First-principles data

Formula & Space group & System & lab value & Theory & Remark & Result \\
\hline
Sn3Te5Se & R3 & - & - & rVV10 & - & D(E) averaged from about 0.4 eV below to about 0.4 eV above EF 0.613 states/eV per atom; highest phonon frequency at q = 0 for the cell used in the calculation 138.2 cm-1; energy relative to the composition-weighted average of SnSe2 and SnTe2 in their P-3m1 forms 8.155 meV per atom \\
VAg2 & P6/mmm & - & - & DFT (LDA) & not the ground state; doubtful & formation energy from the elements 0.4 eV per atom \\
CoNb2 & No. 140 & - & - & DFT (r2SCAN) & - & D(E) averaged from about 0.2 eV below to about 0.2 eV above EF 0.862 states/eV per atom; direction-averaged Drude plasma frequency 3.668 eV; basal-plane Drude plasma energy ħω_p 3.655 eV; intraband plasma frequency ωp (E ∥ c) 3.694 eV; ρ0λ averaged over transport directions 12.76 10⁻¹⁶ Ω m²; basal-plane ρλ 13.41 10⁻¹⁶ Ω m² \\
BMo2Si & No. 194 & - & - & DFT (r2SCAN) & - & bulk resistivity at room temperature 29 uOhm cm \\
Sr3Ti2SnO9 & P-3m1 & - & - & SevenNet-l3i5 (machine-learned potential) & - & bulk modulus B0 158 GPa \\
Si9Sn & No. 82 & lattice fixed to that of GeSi9 & - & hybrid DFT (HSE06) & - & computed energy gap 1.1 eV \\
Ag2Al2SSe2Te & No. 5 & +1% equibiaxial strain in (001), other strain components zero & - & PET-OMAD-S (machine-learned potential) & - & ΔE vs. the undeformed cell 1.877 meV per atom; mean biaxial stress (tension positive) 1.205 GPa \\
Sr2PAt & R-3m & - & - & DFT (r2SCAN) & - & average volume per atom 36 A^3/atom \\
α-titanium & - & [11-20]–[1-100] shear strain: +1.5% & unstrained Ti (P63/mmc): band gap = 0 eV (a metal, no gap) & hybrid DFT (HSE06) & - & computed energy gap 0.0 eV \\
B3KS5 & No. 1 & -1.2% uniaxial deformation along [010] & - & hybrid DFT (HSE06) & - & lowest zone-center optical phonon frequency (negative if imaginary) 71.85 cm-1 \\
HfS8Si2Ti & No. 119 & uniaxial [100] strain of -2.25%, laterally clamped & - & PBE0 & - & computed lowest direct bandgap 2.823 eV \\
CaFH3K2 & No. 71 & biaxially strained by +1% in the (001) plane & - & DFT (r2SCAN) & - & average volume per atom 20 A^3/atom \\
pyrite-type platinum diantimonide & - & - & volume = 22.28 Å³/atom (diffraction) & PET-MAD-S 1.6 (machine-learned potential) & - & average volume per atom 23 A^3/atom \\
As2AuGe & No. 12 & under an applied pressure of 5 GPa & - & BLYP & - & computed energy gap 0.0 eV \\
Fe3Ge & No. 221 & - & ordered moment = 2.2 μB (for Fe, magnetization and Mossbauer spectroscopy) & BLYP & - & D(E) averaged from about 0.2 eV below to about 0.2 eV above EF 0.848 states/eV per atom; ⟨vF⟩ 2.491 10⁵ m/s; near-EF spin polarization -43.19 %; highest spin moment of any atom 2.204 μ_B \\
kotulskite (palladium monotelluride) & - & biaxially strained by +2.4% in the (10-10) plane & unstrained PdTe (P63/mmc): electron–phonon coupling constant = 0.7 (polycrystal, by McMillan's formula, McMillan formula from Tc and a Debye temperature of 200 K) & DFT (PBEsol) & - & lowest zone-center optical phonon frequency (negative if imaginary) 73.65 cm-1; EPC constant λ 0.655; electron mean free path at 300 K 5.059 nm \\